* chalcopyrite GaCuSe2, at 1 GPa: PET-OMAD-S (machine-learned potential) volume per atom 21 Å3/atom [experiment: GaCuSe2 (I-42d) at ambient pressure: volume = 21.76 Å³/atom (293 K, diffraction)]
* SbGa3N2As2 (P3m1): HISS (remark: doubtful: this method may have relaxed the cell to another structure than the given one) volume per atom 17 Å3/atom
* Hf2SnN MAX phase (P63/mmc): PBEsol (remark: without LO-TO splitting) highest optical phonon frequency at Γ 533 cm⁻¹
* ScBi3Se2Te4 (Pm): rVV10 compression modulus 32 GPa
* Cu3Y3SiGe2 (P-62m): PBEsol compression modulus 103 GPa
* InGa2NAs2 (Imm2): r2SCAN density ρ 5.807 g/cm3, average nearest-neighbor distance 2.160 Å, mean As–neighbor distance (4 nearest neighbors) 2.489 Å
* GaPtNb (F-43m): PBEsol (remark: doubtful) m_h* (harmonic average over directions) 0.175 m₀
* CsAgOsO4 (I-4): PBEsol lowest zone-center optical phonon frequency (negative if imaginary) 48.71 cm⁻¹
* wurtzite GaN (P63mc): HSE06 calculated band-gap energy 3.2 eV [experiment: band gap = 3.36 eV (bulk)]
* CuPd3Fe2 (P4/mmm): WC calculated band-gap energy 0.0 eV
* In4Ru3FeSc4 (Imm2): PBEsol mixing energy relative to ScRuIn and ScFeIn in the I4mm structure 3.704 meV per atom
* Hg4Zn2SeTe5 (Cm): HSE06 calculated band-gap energy 0.4 eV
* Ag2BiGaSe4 (I-4): PBEsol lowest zone-center optical phonon frequency (negative if imaginary) 15.21 cm⁻¹, mean clamped-ion dielectric constant 10.28, long-wavelength index of refraction (isotropic average) 3.206
* SrCa5Te6 (C2/m): B1WC calculated band-gap energy 2.3 eV
* gamma-CuI (F-43m): SOGGA volume per atom 26 Å3/atom [experiment: volume = 29.08 Å³/atom (diffraction)]
* Cd4GeS5 (I4/mmm), on the lattice of Cd4SnS5: PBEsol (remark: without LO-TO splitting) highest optical phonon frequency at Γ 238 cm⁻¹
* CoIn2Cu (P4/mmm): HSE12s (remark: not the ground state; doubtful: it relaxed to a cell whose proportions differ from the given one's by over 8%) lowest zone-center optical phonon frequency (negative if imaginary) 58.85 cm⁻¹
* SnPbTe2 (R3m), +1.2% uniaxial strain along [1-100]: PBEsol lowest zone-center optical phonon frequency (negative if imaginary) 51.93 cm⁻¹
* Al2CuPt2Zr3Mg (Amm2): HSEsol average DOS within approximately ±0.2 eV of the Fermi level 0.257 states/eV per atom
* PdTa (P4/mmm): AM05 lowest zone-center optical phonon frequency (negative if imaginary) 132.5 cm⁻¹
* AuIrWV (Pmmm): r2SCAN volume per atom 15 Å3/atom
* CuIr2Y2 (Immm): HSEsol average DOS within approximately ±0.2 eV of the Fermi level 0.404 states/eV per atom
* Hf3MgP4 (Pm-3m): MACE-MPA-0 (machine-learned potential) volume per atom 18 Å3/atom
* WNb2CN2 (Amm2), +1.5% shear strain between [010] and [001]: PET-OMat-S (machine-learned potential) E(ε) − E(0) 1.510 meV per atom, shearing stress 2.901 GPa
* AlBN2 (P-4m2): PBEsol (remark: without LO-TO splitting) highest optical phonon frequency at Γ 938 cm⁻¹
* TaInSr2O6 (Fm-3m): evGW0@r²SCAN calculated E_g (direct) 6.233 eV [experiment: TaInSr2O6 (P21/c): band gap = 3.84 eV (powder, diffuse reflectance)]
* In3GaAs3Sb (Cm): r2SCAN lowest zone-center optical phonon frequency (negative if imaginary) 43.87 cm⁻¹
* BaRbAs (P4/nmm): PBEsol (remark: doubtful: two programs disagree under PBEsol) m_h* (harmonic average over directions) 1.334 m₀
* TiZr2MoN4 (Cmmm): MACE-MPA-0 (machine-learned potential) (remark: without LO-TO splitting) highest optical phonon frequency at Γ 539 cm⁻¹
* GaPdV2 (P4/mmm): r2SCAN density ρ 8.381 g/cm3, average nearest-neighbor distance 2.552 Å, unit-cell parameter a 3.609 Å, lattice parameter c 4.228 Å, ⟨d_NN⟩ (Pd site, 12-fold coordination) 2.704 Å
* chalcopyrite GaAgTe2, -3% biaxial strain in the (110) plane: HSE06 out-of-plane strain normal to (110) 2.710 %
* CaB2GeO6 (R-3): PBEsol volume per atom 10 Å3/atom